Crystal, Space group, lab value, Functional, Remark, Result
Mg₂Cd₂S₂TeSe, Pm, -, PET-MAD-S 1.6+D3(BJ) (machine-learned potential), -, Hill shear modulus 16.15 GPa; Young's modulus (Voigt–Reuss–Hill average) 43.77 GPa; maximum phonon frequency at Γ (simulation cell) 363.2 1/cm; mixing energy relative to Cd₄S₂TeSe and Mg₄S₂TeSe in the Pm structure -0.444 meV/atom; ν_VRH 0.355; longitudinal sound velocity vl (polycrystalline) 4.124 km/s
rock-salt tin monoselenide, -, "SnSe (Pnma): shear modulus = 9.7 GPa (ultrasonic pulse echo), Young's modulus = 26.4 GPa (ultrasonic pulse echo), transverse speed of sound = 1250 m/s (ultrasonic pulse echo); SnSe (orthorhombic distorted rock salt, Pnma): Debye temperature = 188 K (300 K); SnSe (α, Pnma): Poisson's ratio = 0.22, longitudinal speed of sound = 2.717 km/s", PBEsol, doubtful: the result may have an error that comes from the set-up or the analysis, Hill shear modulus 31.15 GPa; Young's modulus (Voigt–Reuss–Hill average) 79.46 GPa; ν_VRH 0.275; longitudinal sound velocity vl (polycrystalline) 4.000 km/s; S-wave velocity of the polycrystalline material 2.227 km/s; θD from the mean sound velocity 248.8 K
Fe-Co compound FeCo₄, C2/m, -, MEAM (force field), -, Hill shear modulus 76.22 GPa; Young's modulus (Voigt–Reuss–Hill average) 203.4 GPa; ν_VRH 0.334; longitudinal sound velocity vl (polycrystalline) 5.968 km/s; S-wave velocity of the polycrystalline material 2.977 km/s; θD from the mean sound velocity 443.7 K
BiGaO₃ (bismuth gallium oxide), R32, -, SevenNet-0 (machine-learned potential), -, Hill shear modulus 43.27 GPa; Young's modulus (Voigt–Reuss–Hill average) 118.5 GPa; C11 247.8 GPa; C12 145.8 GPa; C13 108.8 GPa; C33 172.6 GPa
MoSiC₂, R3m, -, MACE-MPA-0 (machine-learned potential), -, Hill shear modulus 83.46 GPa; Young's modulus (Voigt–Reuss–Hill average) 214.2 GPa; C11 291.0 GPa; C12 76.96 GPa; C13 113.1 GPa; C33 297.2 GPa
Ti3InO6, R3, -, MACE-MPA-0 (machine-learned potential), -, Hill shear modulus 54.56 GPa; Young's modulus (Voigt–Reuss–Hill average) 147.3 GPa; maximum phonon frequency at Γ (simulation cell) 603.2 1/cm; mixing energy relative to Ti₂O₃ and In₂O₃ in the R3̄c structure 21.52 meV/atom; ν_VRH 0.349; longitudinal sound velocity vl (polycrystalline) 6.723 km/s
Sn₇ZnO₈ (tin zinc oxide), Cm, -, SevenNet-0+D3(BJ) (machine-learned potential), -, Hill shear modulus 15.32 GPa; Young's modulus (Voigt–Reuss–Hill average) 37.89 GPa; ν_VRH 0.237
Li₄H₈O₄IBr₂Cl, Pm, -, MACE-MPA-0 (machine-learned potential), -, Hill shear modulus 10.78 GPa; Young's modulus (Voigt–Reuss–Hill average) 27.97 GPa; maximum phonon frequency at Γ (simulation cell) 3424 1/cm; ν_VRH 0.297; longitudinal sound velocity vl (polycrystalline) 3.854 km/s; S-wave velocity of the polycrystalline material 2.072 km/s
Ti₂NP, R3̄m, -, PET-OMAD-S (machine-learned potential), -, Hill shear modulus 99.78 GPa; Young's modulus (Voigt–Reuss–Hill average) 254.9 GPa; C11 311.5 GPa; C12 111.2 GPa; C13 143.8 GPa; C33 298.5 GPa
Co-Pt-Pd compound Co₅Pt₄Pd, P4/mmm, -, MACE-MPA-0 (machine-learned potential), -, Hill shear modulus 106.5 GPa; Young's modulus (Voigt–Reuss–Hill average) 275.7 GPa; C11 410.5 GPa; C12 100.7 GPa; C13 173.9 GPa; C33 291.7 GPa
Fe8SeSTe6, Amm2, -, PET-OMat-S (machine-learned potential), -, Hill shear modulus 18.13 GPa; Young's modulus (Voigt–Reuss–Hill average) 44.71 GPa; maximum phonon frequency at Γ (simulation cell) 361.8 1/cm; ν_VRH 0.233; longitudinal sound velocity vl (polycrystalline) 2.897 km/s; S-wave velocity of the polycrystalline material 1.709 km/s
indium(III) nitride, F4̄3m, -, GFN1-xTB (tight binding), -, Hill shear modulus 30.63 GPa; Young's modulus (Voigt–Reuss–Hill average) 81.21 GPa; C11 110.5 GPa; C12 61.13 GPa; C44 35.41 GPa; ν_VRH 0.326
silicon-I, -, "shear modulus = 66.5 GPa, Young's modulus = 170 GPa, C11 = 166 GPa (diamond, ultrasonic wave propagation), C12 = 63.93 GPa (diamond, 298 K, p-type, 410 ohm cm, ultrasound), C44 = 79.51 GPa (single crystal, 298 K, pure, ultrasonic), Poisson's ratio = 0.23 (substrate)", PBE, -, Hill shear modulus 62.69 GPa; Young's modulus (Voigt–Reuss–Hill average) 152.3 GPa; C11 153.2 GPa; C12 56.86 GPa; C44 74.77 GPa; ν_VRH 0.215
Cs₃RbGa₄S₈ (cesium rubidium gallium sulfide), C2, -, PET-OMat-S (machine-learned potential), -, Hill shear modulus 5.98 GPa; Young's modulus (Voigt–Reuss–Hill average) 15.62 GPa; maximum phonon frequency at Γ (simulation cell) 370.0 1/cm; mixing energy relative to CsGaS₂ and RbGaS₂ in the C2/c structure 1.885 meV/atom; ν_VRH 0.306; longitudinal sound velocity vl (polycrystalline) 2.563 km/s
SrZrPd₂Sb₂ (strontium zirconium palladium antimonide), R3m, -, PBEsol, -, Hill shear modulus 37.15 GPa; Young's modulus (Voigt–Reuss–Hill average) 95.40 GPa; C11 146.8 GPa; C12 63.13 GPa; C13 47.91 GPa
Hf₄TiCrN₆ (hafnium titanium chromium nitride), Cmmm, -, PET-OMat-S (machine-learned potential), -, Hill shear modulus 142.1 GPa; Young's modulus (Voigt–Reuss–Hill average) 357.2 GPa; maximum phonon frequency at Γ (simulation cell) 668.4 1/cm; mixing energy relative to Hf₂TiN₃ and Hf₂CrN₃ in the I4/mmm structure 11.24 meV/atom; ν_VRH 0.257; longitudinal sound velocity vl (polycrystalline) 6.215 km/s